## wurtzite gallium nitride (space group P63mc), (10-10)-oriented surface, 8.4 Å film
GGA-PBE results
calculated band gap: 1.49 eV
measured: bulk GaN (wurtzite, P63mc): band gap = 3.4 eV (optical)

## TiVO3 (space group R3c), Zr on the Ti site, 1 in 8
GGA-PBE results
total spin moment per cell: 0.000 Bohr magnetons
maximum atom-resolved spin moment: 1.855 Bohr magnetons